First-principles data

At the r2SCAN+D3(BJ) level, the (010) orthorhombic In2GaAs2Sb surface [Imm2] (film thickness 19.3 Å) shows a VBM depth below vacuum of 4.74 eV.
At the DFT-PBE level, a nanosheet of gallium monoselenide shows a VBM depth below vacuum of 5.38 eV.
At the HSE06@PBE level, the (001) monoclinic ordered Hf0.5Zr0.5O2 surface [P2_1/c] (film thickness 5.3 Å) shows a VBM depth below vacuum of 7.91 eV.
According to PBE+D3(BJ), a nanosheet of 3R-MoSSe (4L) (remark: doubtful) has a VBM depth below vacuum of 5.75 eV.
At the DFT-r2SCAN level, the (11-20) surface of PbCdSSe [R3m] (6.3 Å film) shows a VBM depth below vacuum of 5.60 eV.
According to DFT-PBE, the (11-20) rhombohedral Al2NP surface [R3m] (film thickness 8.7 Å) has a VBM depth below vacuum of 5.03 eV.
At the PBE+D3(BJ) level, a nanosheet of monoclinic W3S4Se2 [Cm] (1 monolayer) (remark: doubtful) shows a VBM depth below vacuum of 5.19 eV.
At the DFT-PBE level, a (11-20) film of In2GaAs3 (about 11 Å thick ({110} on the underlying cubic axes)) shows a VBM depth below vacuum of 4.87 eV.
According to HSE06@PBE, a sheet of PbF4 [I4/mmm] (3 layers) has a VBM depth below vacuum of 12.10 eV.
At the DFT-PBEsol level, the (001) surface of Na2CdSnS4 [I-42m] (16.4 Å film) shows a VBM depth below vacuum of 6.21 eV.
At the PBE+D3(BJ) level, a nanosheet of 3R-molybdenum(IV) selenide (3L) (remark: doubtful) shows a VBM depth below vacuum of 4.84 eV.
According to DFT (LDA), a sheet of Hf3TiS8 [P2/m] (2 layers) has a VBM depth below vacuum of 6.38 eV.
According to HSE06@PBE, the (11-20) trigonal InAl2Sb3 surface [P3m1] (film thickness 4.5 Å) has a VBM depth below vacuum of 5.35 eV.
At the DFT-r2SCAN level, the (11-20) rhombohedral ordered Ga0.5Al1.5O3 surface [R-3] (film thickness 7.3 Å) shows a VBM depth below vacuum of 8.05 eV.
At the DFT-PBEsol level, the (11-20) hexagonal cadmium(II) selenide surface [P6_3/mmc] (film thickness 6.1 Å) shows a VBM depth below vacuum of 5.66 eV. As measured, CdSe (P63mc) has an ionisation energy of 6.6 eV (photoemission threshold).
At the HSEsol level, the (110) orthorhombic GaB2As3 surface [Cmc2_1] (film thickness 16.1 Å) shows a VBM depth below vacuum of 5.16 eV.